| Compound | Symmetry | Case | Method | Highest spin magnetic moment among all atomic sites [μB] | observed |
|---|---|---|---|---|---|
| LiFeTiO4 | Imma | - | r²SCAN | 4.090 | - |
| trigonal NiAs2O6 | #162 | -1% (0001) biaxial strain | LDA+U | 1.816 | unstrained NiAs2O6 (P-31m): ordered moment = 2.11 μB (for Ni) |